With DFT (LDA), we obtain for CsCl-type RuV ((110) biaxial strain, ε = -1.5%) a cell volume per atom of 12.8 A^3/atom. When unstrained RuV (Pm-3m) is measured, the volume is 13.50 Å³/atom (diffraction).
With DFT-PBEsol, we obtain for antifluorite rubidium oxide in Fm3̄m, No. 225 a cell volume per atom of 25.1 A^3/atom. Experiment gives it a volume of 25.52 Å³/atom (diffraction).
Calculations on CdCaF₄ in Pmmn, No. 59 (2/2 SL) with PET-MAD-S 1.6 (machine-learned potential) yield a cell volume per atom of 13.2 A^3/atom.
Calculations on SrGeF in R3̄m, No. 166 with SevenNet-0+D3(BJ) (machine-learned potential) yield a cell volume per atom of 21.4 A^3/atom.
With DFT-PBEsol, we obtain for Al₃Ta₂ in Fdd2, No. 43 a cell volume per atom of 15.9 A^3/atom.
Calculations on GaTi₂N in R3̄m, No. 166 with DFT (LDA) yield a cell volume per atom of 12.4 A^3/atom.
Calculations on MoNaLiO₄ in I4̄, No. 82 with BEEF-vdW yield a cell volume per atom of 16.6 A^3/atom.
With GFN1-xTB (tight binding), we obtain for GeGa₂O₄ in Ama2, No. 40 ((010) biaxial strain, ε = +1%) a cell volume per atom of 15.8 A^3/atom.
With PET-MAD-S 1.6 (machine-learned potential), we obtain for Zn₂Hg₃Se₅ in Imm2, No. 44 a cell volume per atom of 26.7 A^3/atom.
With DFT (LDA), we obtain for Zn₃HgTe₄ in Amm2, No. 38 a cell volume per atom of 28.3 A^3/atom.
With MS-B86bl, we obtain for Al₃Au₅ in P4/mmm, No. 123 a cell volume per atom of 16.2 A^3/atom.
With PET-OMAD-S (machine-learned potential), we obtain for Cd₅STe₄ in I4̄m2, No. 119 a cell volume per atom of 32.1 A^3/atom.
With hybrid DFT (HSE06), we obtain for HgCdSe₂ in P4̄m2, No. 115 (at p = 8 GPa) a cell volume per atom of 25.9 A^3/atom.
Calculations on In4PSb3 in P3m1 with DFT (LDA) yield a cell volume per atom of 31.4 A^3/atom.
With PET-MAD-S 1.6+D3(BJ) (machine-learned potential), we obtain for AlYLa₂O₆ in R3̄, No. 148 a cell volume per atom of 12.9 A^3/atom.
With SevenNet-l3i5 (machine-learned potential), we obtain for SnGaNi in F4̄3m, No. 216 a cell volume per atom of 17.9 A^3/atom.